First-principles data

| Crystal | Space group | Theory | Result | measured |
|---|---|---|---|---|
| trigonal La<sub>3</sub>Cu<sub>2</sub>Ag | P-3m1 | r2SCAN | closest La–Cu contact distance 3.08 Å; closest La–Ag contact distance 3.23 Å | - |
| tetragonal BaAu<sub>6</sub>Si<sub>2</sub> | P4/mmm | r2SCAN | ρλ product along the least favorable axis 25.9 ×10⁻¹⁶ Ω m² | - |
| C12H18N2O4 | P21 | r2SCAN+rVV10 | calculated E<sub>g</sub>^dir 4.45 eV | - |
| tetragonal FeVO<sub>4</sub> | I-4 | HSE06 | largest unsigned sphere-projected magnetic moment among iron sites 3.83 μ_B | FeVO4 (P-1): ordered moment = 4.51 μB (for Fe, the largest of three sites, along the ellipse's major axis, at 2 K, by neutron diffraction) |
| TbS | Fm-3m | r2SCAN | mean Bader basin volume V<sub>Bader</sub> of Tb 16.8 Å³; mean Bader basin volume V<sub>Bader</sub> of S 25.7 Å³ | - |
| EuThPd2 | P21/m | r2SCAN | size of the spin moment per europium atom with spin-orbit interaction included 6.79 μ_B | - |
| tetragonal ScHfAg<sub>4</sub> | P4/mmm | r2SCAN | Drude plasma energy ħΩ_p 3.20 eV; root-mean-square Fermi velocity 5.21 ×10⁵ m/s; figure of merit ρ<sub>0λ</sub> 26.8 ×10⁻¹⁶ Ω m²; minimum plasma frequency 1.81 eV; maximum Drude plasma frequency 3.71 eV; ρλ product along the best axis 20.0 ×10⁻¹⁶ Ω m² | - |
| tetragonal Mn<sub>2</sub>Al | I4/mmm | r2SCAN | unscreened Drude plasma energy 4.06 eV; minimum unscreened plasma energy over polarizations 2.81 eV; lowest plasmon frequency 16.34 eV; opaque-surface solar absorptance α<sub>sol</sub> 45 %; visible transmittance T<sub>vis</sub> at a film thickness of 10 nm 24 %; hyperbolic window width 0.00 eV | - |